Calculated properties

With r²SCAN, we obtain for $\mathrm{Sn_{W}}$ (site 1 of 3) in ditungsten trinitride in Cm (1 in 12) an average DOS within approximately ±0.4 eV of the Fermi level of 0.185 states/eV per atom. Calculations on $\mathrm{S_{O}}$ (next to 2 Ta) in sodium barium tantalum oxide (NaBa$_3$Ta$_2$O$_9$) in P$\bar{3}$m1 (1 in 18) with r²SCAN (remark: doubtful) yield an average DOS within approximately ±0.4 eV of the Fermi level of 0.538 states/eV per atom. Calculations on neutral $\mathrm{V_{Al}}$ (site 3 of 3) in Mg-La-Zn-Al compound MgLa$_2$Zn$_3$Al$_4$ in P$\bar{4}$m2 (30-atom cell, from the pure elements) with HSE (remark: doubtful: it includes the strain energy of another functional's geometry) yield an E$_f$ of 0.99 eV. Calculations on $\mathrm{Zn_{Sc}}$ in AlB2-type scandium diboride (1 in 8) with DFT-LDA (remark: doubtful: it includes the strain energy of another functional's geometry) yield a substitutional energy of 3.66 eV. With HSE, we obtain for Bi$_4$S$_3$OTe$_2$ in C222 an average DOS within approximately ±0.4 eV of the Fermi level of 0.290 states/eV per atom. With PBEsol+D3(BJ), we obtain for a (010) slab of InAlPSb in Cc (4.2 Å film) (remark: doubtful: it includes the strain energy of another functional's geometry) an E$_{surf}$ of 0.77 J/m2. Calculations on Hf3ZrCo4Ni4In4 in P-43m with SevenNet-l3i5 (machine-learned potential) yield a B$_0$ of 148 GPa. Calculations on a (100) slab of Sr-Sc-Hf-Pt compound SrScHfPt$_2$ in I$\bar{4}$m2 (9.1 Å film) with MACE-MPA-0 (machine-learned potential) yield an E$_{surf}$ of 1.07 J/m2. Experiment gives CdSe0.8Te0.2 (alloy, P63mc) a band gap of 1.56 eV (film, optical absorption). With HSE03, we obtain for Cd$_5$Se$_4$Te in I$\bar{4}$ a calculated minimum direct energy gap of 1.269 eV. Calculations on a (101) slab of Y-Pd-Cu compound Y$_5$PdCu$_4$ in P4/mmm (10.1 Å film) with r2SCAN+D3(BJ) yield an average DOS within approximately ±0.2 eV of the Fermi level of 0.659 states/eV per atom. With MACE-MPA-0 (machine-learned potential), we obtain for Pt$_8$Zn$_4$SiGe$_3$ in Cm a shear sound speed (polycrystalline) of 1.654 km/s and a Debye temperature derived from elastic moduli of 216.9 K. As measured, Ir (Fm-3m) has a volume of 14.15 Å³/atom (diffraction). Calculations on iridium with r²SCAN yield a volume per atom of 14.2 Å³/atom. Calculations on MnFe2Co4Pd2 in P3m1 with PET-OMat-S (machine-learned potential) yield a Hill-averaged shear modulus G$_H$ of 66.16 GPa, a VRH-averaged elastic modulus E of 139.6 GPa, an elastic stiffness c11 of 123.7 GPa, an elastic stiffness c12 of -46.26 GPa, an elastic stiffness c13 of 39.34 GPa and an elastic stiffness c33 of 280.1 GPa. Calculations on a thin (10$\bar{1}$0)-oriented layer of Zr-Ni-Zn compound Zr$_2$NiZn$_3$ (about 9 Å thick (on the ordered crystal's own axes), with Ag for the outermost Zn) with HSE yield a calculated VBM–CBM gap of 0.00 eV. With HSE, we obtain for Ta substituting for Y in MgLa2Y in P4mm (1 in 8) (remark: doubtful: the cells may differ in a second way, such as a distortion that only some of them made, so their differences needn't come from the stated change) an average DOS within approximately ±0.4 eV of the Fermi level of 0.980 states/eV per atom. Calculations on neutral $\mathrm{V_{As}}$ (site 2 of 4) in In$_6$NPAs$_4$ in C2 (36-atom cell, from the pure elements) with BEEF-vdW (remark: doubtful: it includes the strain energy of another functional's geometry) yield an E$_f$ of 1.62 eV. Calculations on the (010) surface of LaNi2Al5 in Immm (17.5 Å film) with HSE12s+SOC yield a calculated VBM–CBM gap of 0.00 eV. With PBEsol+DMFT, we obtain for neutral $\mathrm{Vac_{S}}$ (3-fold site) in vanadium palladium sulfide (V$_4$PdS$_8$) in I$\bar{4}$m2 (26-atom cell) a largest long-lived d-shell local moment in the paramagnetic state of 0.743 Bohr magnetons and a largest instantaneous d-shell magnetic moment of 1.938 Bohr magnetons. With HSE, we obtain for Ag$_3$GeTe$_4$ in Pmn2$_1$ an average DOS within approximately ±0.4 eV of the Fermi level of 0.384 states/eV per atom. Calculations on a (101) slab of Ca-Co-Sn compound CaCo$_2$Sn$_2$ in I4/mmm (3.9 Å film) with GGA-PBEsol yield a net magnetization of 0.18 μB per atom. With MS0, we obtain for a neutral Hg-on-Sn antisite in HgSnS in P-1 (36-atom cell) a calculated E$_{gap}$ (HOMO-LUMO) of 0.000 eV. With DFT-LDA, we obtain for $\mathrm{In_{Cd}}$ (site 2 of 3) in Cd$_3$ZnSe$_2$Te$_2$ in Pm (1 in 12) a calculated E$_{gap}$ (HOMO-LUMO) of 0.000 eV. With HSEsol, we obtain for the (10-10) surface of Y2RuFe3 in P63/mmc (13.1 Å film) a net magnetization of 1.26 μB per atom. With r2SCAN+rVV10, we obtain for neutral $\mathrm{V_{C}}$ (site 1 of 2) in Ta$_6$CoC$_3$S$_6$ in C2/m (32-atom cell, from the pure elements) (remark: doubtful: it includes the strain energy of another functional's geometry) an E$_f$ of 2.48 eV. Calculations on $\mathrm{Se_{Sb}}$ (site 2 of 2) in Ga$_5$As$_2$Sb$_3$ in I$\bar{4}$m2 (1 in 9) with HSE yield a calculated widest gap in the density of states around E$_F$ of 0.550 eV and a calculated E$_{gap}$ (HOMO-LUMO) of 0.000 eV. Calculations on DyNi2Si2 in I4/mmm with HSE yield a net magnetization of 1.04 μB per atom. With HSE, we obtain for a (11$\bar{2}$0) slab of BaGaGeH in P3m1 (8.6 Å film) a vertical distance between the film's topmost and bottommost nuclei of 8.833 Å and a minimum interatomic distance of 1.632 Å. With r²SCAN, we obtain for the Rb-Sn-Bi compound RbSnBi in Cmc2$_1$ a cell parameter a of 4.575 Å, a length of lattice vector b of 7.890 Å, a unit-cell edge length c of 13.70 Å, a volumetric mass density of 5.549 g/cc, an average nearest-neighbor distance of 3.255 Å and an avg. distance from Rb to its 16 NNs of 4.305 Å. Calculations on $\mathrm{Au_{Cu}}$ in CZTSe in I$\bar{4}$2m (1 in 8) with MACE-MPA-0+D3(BJ) (machine-learned potential) yield a substitutional energy of 0.69 eV. With GAM, we obtain for a (001) slab of Hf-Ta-W compound HfTa$_5$W$_6$ in Immm (20.5 Å film) (remark: doubtful: it includes the strain energy of another functional's geometry) an E$_{surf}$ of 3.56 J/m2. Calculations on the (100) surface of KAuBr3 in C2/m (5.4 Å film) with r²SCAN yield an E$_{surf}$ of 0.16 J/m2. Calculations on the Sc-Ti-In compound Sc$_4$TiIn$_5$ in P4/mmm with GGA-PBEsol yield a B$_0$ of 80 GPa.